DFT-HSE06 gives AlGa3O6 [Pna21, No. 33] a theoretical smallest direct gap of 4.74 eV and a theoretical band gap with SOC of 4.74 eV. In the lab, Al0.5Ga1.5O3 (alloy, monoclinic beta, C2/m) shows a band gap of 5.15 eV (film, XPS energy loss onset).
DFT-HSE06 predicts that Al2Ge7Se [I-4m2, No. 119] has a theoretical smallest direct gap of 0.39 eV.